Calculated properties

| Crystal | Space group | Case | Functional | Remark | Result | measured |
|---|---|---|---|---|---|---|
| CsPbAs | P3m1 | - | DFT-HSE06 | - | theoretical smallest direct gap 0.92 eV | - |
| Ca2TiReO6 | No. 14 | - | DFT-HSE06 | - | Heyd–Scuseria–Ernzerhof (HSE06) energy gap E_g 1.43 eV | - |
| BaMg2O3 | No. 71 | - | AFQMC on cohesion (with the RPA's size correction) | - | auxiliary-field QMC cohesive energy E_coh 5.12 eV atom⁻¹; relative correlation contribution to the cohesive energy 34 % | - |
| CsFeSi2O6 | P1 | - | r²SCAN+U | - | largest atom-resolved magnetic moment 3.76 Bohr magnetons; saturation magnetisation μ_0M_s 0.00 T; energy change from FM to the most stable non-FM ordering -110.3 meV per magnetic atom | - |
| K3Au3As2 | R-3m | - | DFT-r2SCAN | - | net spin moment 0.00 μ_B/atom | - |
| GaAlSi2O6 | Fmm2 | - | DFT-r2SCAN | - | ρ 2.47 g/cm3; E_hull (compound itself excluded from the hull) 111 meV per atom; cohesive energy 5.99 eV atom⁻¹ | - |
| MnCoSb | No. 225 | - | DFT-r2SCAN | - | mean atomic volume 16.6 Å³/atom | - |
| Ag3Co2F7 | No. 1 | start: HSE06 | spin-polarised G0W0@HSE06 (with PBEsol+U's spin-orbit coupling added) | - | SOC-corrected G₀W₀ bandgap (HSE06 starting point) 3.83 eV; energy separation between spin-up and spin-down conduction band minima from one-shot GW on HSE06 with spin-orbit interaction 0.00 eV; HSE06+G0W0+SOC energy of the lowest empty d level relative to the conduction band minimum 3.03 eV | - |
| YHfF7 | Cmcm | - | TASK | - | theoretical offset of the lowest direct gap above the band gap from the TASK meta-GGA 0.00 eV | - |
| YPt2Ga | No. 63 | - | DFT-r2SCAN | - | mean atomic volume 18.0 Å³/atom | - |
| PrFeCo4 | Cmmm | - | DFT-r2SCAN | 4f levels left out | theoretical VBM–CBM gap 0.00 eV | - |
| Li2SnO3 | No. 12 | - | r²SCAN+rVV10 | - | formation energy per atom -2.11 eV atom⁻¹ | - |
| ThAsN | No. 129 | non-spin-polarized | DFT-r2SCAN | - | formation energy per atom -1.50 eV atom⁻¹ | - |
| Fe2IrP | I-4 | - | DFT-r2SCAN | - | largest atom-resolved magnetic moment 2.73 Bohr magnetons; saturation magnetisation μ_0M_s 1.27 T; absolute DOS spin polarization at E_F 38 %; energy change from FM to the most stable non-FM ordering 79 meV per magnetic atom | - |
| Ag2Se | No. 194 | - | DFT-PBE | - | net spin moment 0.00 μ_B/atom | - |
| LuOCl | No. 129 | - | r²SCAN+rVV10 | - | ρ 7.89 g/cm3; E_hull (compound itself excluded from the hull) 47 meV per atom; cohesive energy 6.28 eV atom⁻¹ | - |
| HgS | No. 62 | - | DFT-HSE06 | - | theoretical VBM–CBM gap 2.38 eV | HgS (P3221): band gap = 2.0 eV |
| Ca5Rh9Pb2B2 | P-6m2 | - | DFT-r2SCAN | - | net spin moment 0.00 μ_B/atom | - |
| GeAs2Te4 | No. 166 | - | r²SCAN+rVV10 | - | formation energy per atom 0.00 eV atom⁻¹ | - |
| NiMn(BO3)2 | No. 148 | - | r²SCAN+U | - | net spin moment 0.10 μ_B/atom | - |
| NiMnO2(OH)2 | No. 12 | - | r²SCAN+rVV10 | - | largest atom-resolved magnetic moment 2.54 Bohr magnetons; saturation magnetisation μ_0M_s 0.00 T; energy change from FM to the most stable non-FM ordering -35.2 meV per magnetic atom | - |
| CsMgNpSe2S | Cmcm | - | DFT-r2SCAN | - | theoretical smallest direct gap 1.13 eV | - |
| KCuThTe3 | No. 63 | - | r²SCAN+rVV10 | - | formation energy per atom -1.15 eV atom⁻¹ | - |
| LiMnZnSb2 | No. 24 | - | DFT-r2SCAN | - | largest atom-resolved magnetic moment 4.05 Bohr magnetons; saturation magnetisation μ_0M_s 0.39 T; absolute DOS spin polarization at E_F 100 %; energy change from FM to the most stable non-FM ordering 97 meV per magnetic atom | - |